Simulation summary

Crystal  Symmetry  Case  expt.  Method  Calculated direct gap E$_g$,dir [eV]
HfZrTi$_2$O$_8$  C222  +2.4% [001] uniaxial strain  -  PW91  2.167
CdI2-type hafnium disulphide  -  (0001)-plane biaxial strain: +1.6%  -  GW (G₀W₀@LDA)  2.919
GaAl2N3  Cm  -3.6% uniaxial strain along [100]  GaAl2N3 (alloy, P63mc): band gap = 4.87 eV (film, optical transmittance and reflectance)  DFT (PBE)  3.156
YSc$_6$InN$_8$  Pmm2  (001) plane strained biaxially by +1.5%, remaining dimensions unchanged  -  DFT-LDA  0.262